Calculated properties

Crystal & Symmetry & Case & Theory & Result & expt. \\
\hline
LiH3O2 & C2/m & - & HSE06+D3 & cell parameter a 7.269 Å; unit-cell edge length b 8.192 Å; c lattice constant 3.114 Å & a = 7.37, b = 8.26, c = 3.19 Å (diffraction, on the paper's own axes) \\
NbVC & P3m1, no. 156 & germanium on the carbon site (next to 6 V), substitution level 1/12 & r²SCAN & cell parameter a 3.065 Å; c lattice constant 14.26 Å; mean dopant–neighbour distance over the 6 closest atoms 2.293 Å; ΔV_atom/V_atom 2.945 % & - \\
Hg4S3Se & P3m1, no. 156 & tellurium on the selenium site (site 2 of 2), substitution level 1/6 & r²SCAN & cell parameter a 4.245 Å; c lattice constant 27.82 Å; mean dopant–neighbour distance over the 4 closest atoms 2.793 Å; ΔV_atom/V_atom 0.817 % & - \\
Hf4ZrS6Se4 & P3m1, no. 156 & arsenic on the selenium site (site 2 of 4), substitution level 1/12 & r²SCAN+D3(BJ) & cell parameter a 3.682 Å; c lattice constant 29.83 Å; mean dopant–neighbour distance over the 3 closest atoms 2.678 Å; ΔV_atom/V_atom -0.867 % & - \\
L21 TiCu2Al & - & manganese on the aluminum site, substitution level 1/8 & GGA-PBEsol & cell parameter a 5.954 Å; mean dopant–neighbour distance over the 8 closest atoms 2.588 Å; ΔV_atom/V_atom -0.162 % & - \\
Cs2ThI6 & P-3m1, no. 164 & - & HSE & cell parameter a 8.619 Å; c lattice constant 7.150 Å; mass density 4.546 g cm⁻³; nearest-neighbor distance averaged over all atoms 3.306 Å; minimum nearest-neighbour distance 3.061 Å & - \\
Cs2ZnP2Se6 & P-1 & As substituting for Se (site 1 of 6), 1 in 24 & GGA-PBEsol & cell parameter a 7.538 Å; unit-cell edge length b 7.945 Å; c lattice constant 12.54 Å; average distance from the dopant site to its nearest neighbor 2.309 Å; ΔV_atom/V_atom 0.475 % & - \\
Sr2HfSnO6 & I4/m, no. 87 & lead on the tin site, substitution level 1/4 & r²SCAN & cell parameter a 5.737 Å; c lattice constant 8.277 Å; mean dopant–neighbour distance over the 6 closest atoms 2.132 Å; ΔV_atom/V_atom 1.273 % & - \\